Simulation summary

Experiment gives RbScO2 (P63/mmc) a volume of 14.63 Å³/atom (diffraction). RbScO2 in P63/mmc was studied in r2SCAN+rVV10, where its volume equals 14.4 Å³/atom.

Within r²SCAN, Y5AlGe2 in Ama2 is found to have a volume of 26.1 Å³/atom.

2H-YCuO2 was studied in r²SCAN, where its volume equals 15.3 Å³/atom.

Nb3Ru in P4/mmm, tetragonal was studied in r²SCAN, where its volume equals 16.7 Å³/atom.

Within PBEsol, Na2LiF3 in P-3m1, trigonal is found to have a volume of 10.9 Å³/atom.

Measurements on PbMoO4 (I41/a) find a volume of 14.90 Å³/atom (diffraction). Within r2SCAN+rVV10, wulfenite (lead molybdate) is found to have a volume of 14.7 Å³/atom.

Within r2SCAN+D4, I-copper tungsten sulfide is found to have a volume of 21.2 Å³/atom.

Th2HgTe in Fm-3m, cubic was studied in r2SCAN+rVV10, where its volume equals 28.0 Å³/atom.